formula  symmetry  system  measured  functional  average volume per atom [Å³/atom]
HfZrO4  Cmmm  +1.5% biaxial strain in the (100) plane  -  GGA-PBEsol  12.9
TiB  Cmcm  -  TiB (Pnma): volume 10.67 Å³/atom (diffraction)  GGA-PBEsol  10.4